DFT results

DFT-PBEsol run on tetragonal rubidium lithium selenide (RbLiSe) (space group P4/nmm), -2.4% [100] uniaxial strain finished: cell parameter along the c axis = 7.510 Å, crystal density = 3.722 g/cc, mean nearest-neighbour (NN) spacing = 2.872 Å, shortest center-to-vertex distance in the Rb coordination polyhedron = 3.394 Å, distance from rubidium to the furthest atom in its first coordination sphere = 3.991 Å, average strain perpendicular to the loading direction = 0.622 %
r2SCAN+rVV10 run on orthorhombic potassium bismuth hafnium oxide (KBiHf₂O₆) (space group Amm2) (remark: doubtful: it includes the strain energy of another functional's geometry) finished: ΔHf = -3.0 eV per atom
rVV10 run on B2 CoFe (space group Pm-3m), -0.8% [001] uniaxial strain finished: cell volume per atom = 12 Å³ per atom [lab value: unstrained CoFe (Pm-3m): volume 11.66 Å³/atom (diffraction)]
PET-OMAD-S (machine-learned potential) run on monoclinic B₂BaNa₂O₆Sr (space group Cm), biaxially strained by +2% in the (100) plane finished: cell volume per atom = 13 Å³ per atom
rVV10 run on orthorhombic chlorine (Cl) (space group Pbca) (remark: doubtful: it relaxed to a cell whose proportions differ from the given one's by over 8%) finished: reciprocal of the direction-averaged inverse hole effective mass = 2.025 m0
WC run on CaO (space group Pm-3m) finished: calculated direct gap Eg,dir = 3.014 eV [lab value: CaO (NaCl type, Fm-3m): smallest direct gap 6.88 eV (single crystal, 2 K, direct gap at X point)]
SCAN run on TaMo2Se2Te4 (space group P3m1) (remark: doubtful: it includes the strain energy of another functional's geometry) finished: ΔHf = -0.5 eV per atom
hybrid DFT (HSE06) run on orthorhombic barium indium gallium oxide (BaInGaO₄) (space group Imma) finished: unit-cell parameter a = 6.401 Å, b-axis lattice constant = 6.803 Å, cell parameter along the c axis = 9.391 Å, crystal density = 6.268 g/cc, mean nearest-neighbour (NN) spacing = 2.128 Å
DFT-PBEsol run on Al4SnGeTe2 (space group I-4), +2.4% uniaxial strain along [110] finished: electron effective mass m* = 0.16 m0
r2SCAN+D3(BJ) run on monoclinic C₄H₄I₂ZnN₂ (space group C2/c) (remark: without LO-TO splitting) finished: highest Γ-point phonon frequency = 3217 cm⁻¹
hybrid DFT (HSE06) run on cubic molybdenum copper selenide (MoCu₃Se₄) (space group P-43m) finished: ΔHf = -0.3 eV per atom
DFT-PBEsol run on monoclinic Pd-In-Sn compound Pd₄In₃Sn₃ (space group P2/m) finished: calculated band-gap energy = 0.0 eV
DFT-PBEsol run on orthorhombic Mn-Ni compound Mn₅Ni₇ (space group Cmmm) (remark: doubtful) finished: incompressibility = 180 GPa
DFT (r2SCAN) run on hexagonal Pd-Ni compound Pd₃Ni₁₃ (space group P-6m2), at 2.5 GPa finished: cell volume per atom = 11 Å³ per atom
PET-OMAD-S (machine-learned potential) run on Ga4NPAs2 (space group C2) finished: ΔHf = -0.2 eV per atom
MACE-MPA-0 (machine-learned potential) run on Pt3Ni3Ge4 (space group Cm) finished: ΔHf = -0.4 eV per atom
rVV10 run on monoclinic niobium tungsten rhenium sulfide (Nb₂WReS₈) (space group Pm) finished: cell volume per atom = 19 Å³ per atom
hybrid DFT (HSE06) run on monoclinic gold thallium iodide (AuTlI₄) (space group C2/m) finished: calculated direct gap Eg,dir = 1.013 eV
DFT-PBEsol run on orthorhombic tungsten aluminum oxide (WAlO₄) (space group Cmmm) finished: incompressibility = 254 GPa
rMS-RPBEl run on trigonal Ba₃Ge₂O₆Sr (space group P-3m1), biaxially strained by -2% in the (10-10) plane (remark: doubtful) finished: electron effective mass m* = 1.25 m0
DFT (r2SCAN) run on monoclinic Cd₃Mg₃S₂Te₄ (space group Pm) finished: cell volume per atom = 31 Å³ per atom
rev-vdW-DF2 run on orthorhombic C₂H₆Cl₅SeTa (space group Cmc2₁) finished: reciprocal of the direction-averaged inverse hole effective mass = 5.830 m0
MACE-MPA-0 (machine-learned potential) run on tetragonal Mg₂N₄SiSn (space group I-4), -2% [001] uniaxial strain finished: cell volume per atom = 13 Å³ per atom
DFT-PBEsol run on trigonal ordered AgCl₀.₅I₀.₅ (space group P3m1), +0.5% [11-20] uniaxial strain (remark: without LO-TO splitting) finished: highest Γ-point phonon frequency = 187 cm⁻¹